Calculated properties

Calculations on Mg4ZnO5 [C2/m] with r2SCAN+U, scaled to measurement yield a r²SCAN+U emission energy Eem of Mn²⁺ of 1.68 eV. Calculations on silver at an interstitial site in Sc2Se3 (scandium(III) selenide) [Fddd, orthorhombic] with the study of a defect (r2SCAN, against HSE06's band edges) yield a ΔHf of the defect at EF = E_VBM + Eg/2 in its most favorable growth limit of 0.38 eV and an interstitial E_f at EF = Eg/2 (elemental chemical potential) of 0.38 eV. With r2SCAN+rVV10, we obtain for C6N6O3 [P2_1, monoclinic] a bulk modulus B0 of 11 GPa. With r2SCAN, we obtain for GeLa4Te3 [Cmmm, orthorhombic] a shear modulus of 31 GPa and a modulus of elasticity of 78 GPa. Calculations on orthorhombic strontium plumbate (start: r²SCAN) with G0W0 from r2SCAN yield a min. Eg^dir (G0W0, r2SCAN start) of 1.57 eV and an energy of the minimum direct gap above Eg in r²SCAN-based G₀W₀ of 0.00 eV. Experiment gives SrPbO3 (Pnma) a band gap of 1.76 eV (optical). With r2SCAN, we obtain for ZnSiN2 (zinc silicon nitride) [Pmc2_1, orthorhombic] a net magnetic moment μ of 0.00 μB per atom. Calculations on the (110) surface of Ti4ON [Cmmm] with RPBE yield a CO adsorption energy (RPBE) of -2.04 eV. With r2SCAN, we obtain for LiBiGe3Te5 [Cm] a shear modulus of 13 GPa and a modulus of elasticity of 35 GPa. With r2SCAN, we obtain for the (100) surface of CuHg2InS4 [Pmn21] a γ_surf of 0.34 J/m2. Calculations on In12La2Pt7 [P-6, hexagonal] with r2SCAN+rVV10 yield a volume per atom of 21.2 Å3/atom. With r2SCAN+rVV10, we obtain for As2CuLaZn [P3m1, trigonal] a ΔHf of -0.84 eV atom⁻¹. Calculations on KS2Sc [R-3m, rhombohedral] with r2SCAN+rVV10 yield a theoretical direct band gap of 2.84 eV. Calculations on CaCO3 (calcium carbonate) [P-1, triclinic] with derived from HSE06, and from the study of self-trapping (r2SCAN, with the carrier's self-interaction removed), with any spin-orbit correction yield a theoretical band gap (including any spin-orbit correction) minus the self-trapped hole level depth of 4.42 eV. Calculations on Zr5Sb3 [P63/mcm] with r2SCAN yield a volume per atom of 22.6 Å3/atom. Calculations on MgN2Ti [R-3m, rhombohedral] with DD-r2SCANH yield a smallest vertical gap relative to the band gap Eg, both from DD-r2SCANH of 1.16 eV. With r2SCAN+rVV10, we obtain for the (110) surface plane of AlNaO4Si [P2_13, cubic] an ionization potential (IP) of 5.93 eV. Calculations on the (10-10) surface plane of GaN3Ti4 [P6_3/mmc, hexagonal] with RPBE yield a RPBE ΔE_ads(*N) of -1.18 eV. Calculations on germanium-site aluminum in Ag2GeMgSe4 [I-4, tetragonal] with r2SCAN+rVV10, against HSE06's band edges yield an energy of the defect's acceptor level (E_VBM = 0) of 0.10 eV and a deepest defect level measured from the nearest band edge of 0.10 eV. With the study of doping limits (r2SCAN+rVV10, against HSE06's band edges), we obtain for Cd2GeSe4 [I-4, tetragonal] a p-type doping limit above the VBM of 0.36 eV, an n-type dopability limit below the conduction-band minimum (CBM) of -0.05 eV and a minimum of the electron and hole doping limits of -0.05 eV. Calculations on CdCoDy [Cmcm, orthorhombic] with r2SCAN yield a ΔHf of -0.25 eV atom⁻¹. With r2SCAN, we obtain for Co3Pt3Ti2 [Pmmm, orthorhombic] a mass density of 13.23 g/cc, an energy relative to the most stable decomposition products of 14 meV per atom, a cohesive energy Ec of 5.70 eV atom⁻¹ and a density of states at the Fermi level of 0.32 per eV per atom. With HSE06, we obtain for InScSe3 [Cmc2_1, orthorhombic] a theoretical Eg of 2.03 eV. With r2SCAN, we obtain for aluminum at an interstitial site in C2Hf3N [P-3m1, trigonal] an interstitial aluminum binding energy of -7.57 eV, a single-Al insertion potential of -2.52 V, a volume change on inserting one Al atom of 17.1 Å3 and a change in total magnetic moment of the cell on adding one Al atom of 0.00 Bohr magnetons. With r2SCAN, we obtain for the (321) surface plane of Ge4Ni3Th3 [I-43d, cubic] (spin polarisation off) a γ_surf of 1.32 J/m2. With HSE06, we obtain for Ba16Hf3O48SiTi12 [I4mm, tetragonal] a ΔHf of -3.23 eV atom⁻¹. Calculations on the (114) surface plane of Cu3Pd4Si [I4/mmm, tetragonal] (sites: 1) with RPA, on RPBE's structures yield a H adsorption energy (RPA) of -0.32 eV, a S adsorption energy (RPA) of -1.75 eV and a ΔΔE_ads(H − S) at the RPA level of 1.43 eV. With r2SCAN, we obtain for boron at an interstitial site in FeNi7 [Fm-3m, cubic] an interstitial boron binding energy of -0.52 eV, a volume change on inserting one B atom of 8.4 Å3 and a change in total magnetic moment of the cell on adding one B atom of -1.56 Bohr magnetons. With r2SCAN+rVV10, we obtain for AgInMg2S4 [Cmmm, orthorhombic] a shear modulus of 43 GPa and a modulus of elasticity of 110 GPa. With r2SCAN+rVV10, we obtain for the (010) surface plane of Ag2Cs2Te4Zr [C222, orthorhombic] (remark: may be polar) a γ_surf of 0.73 J/m2. With PBEsol, we obtain for CeCoGa [C2/m, monoclinic] a mass density of 8.47 g/cc, an energy relative to the most stable decomposition products of -118 meV per atom and a density of states at the Fermi level of 0.83 per eV per atom. With the study of a defect (r2SCAN+rVV10, against HSE06's band edges), we obtain for tin-site zirconium in As4MgSn2Zn [I-4, tetragonal] a ΔHf of the defect at EF = E_VBM + Eg/2 in its most favorable growth limit of 1.64 eV and a mid-gap defect formation energy minimised over sites and allowed chemical potentials of 1.64 eV. Calculations on FeGeMn4 [P-6m2, hexagonal] with r2SCAN yield a mass density of 6.91 g/cc, an energy relative to the most stable decomposition products of 111 meV per atom, a cohesive energy Ec of 3.58 eV atom⁻¹ and a density of states at the Fermi level of 0.62 per eV per atom.